compound & symmetry & system & method & mean atomic volume [Å³ per atom] & measured \\
\hline
Ga$_{6}$AlAsSb$_{6}$ & Imm2, No. 44 & - & r²SCAN+D3(BJ)-ATM & 28 & - \\
CoAg & R$\bar{3}$m, No. 166 & at p = 2 GPa & MACE-MPA-0 (machine-learned potential) & 14 & - \\
Cs$_{2}$RbKCd$_{4}$Sb$_{4}$ & C2/m, No. 12 & at p = 4 GPa & PET-OMat-S (machine-learned potential) & 33 & - \\
Rb2InBiBr6 & Fm-3m & - & PBEsol & 39 & - \\
CoNi12Ga3 & P4/mmm & - & PBEsol & 11 & - \\
In$_{5}$AsAlP$_{7}$ & R3m, No. 160 & - & PBEsol & 24 & - \\
Sr2ZrPbO6 & R3 & - & PBEsol & 14 & - \\
MgPb4SSe4 & I4/m & at 6 GPa & PBEsol & 24 & - \\
MnFe2Pb3 & Cmmm & - & PBEsol & 20 & - \\
ZnGaSnBi$_{3}$ & Imm2, No. 44 & - & PBEsol & 33 & - \\
barium indium oxide & Ima2, No. 46 & -0.5% (001) biaxial strain & PBEsol & 17 & unstrained Ba2In2O5 (Ima2): volume 16.97 Å³/atom (diffraction) \\
cubic perovskite TlNiF$_{3}$ & - & - & PBEsol+U & 14 & - \\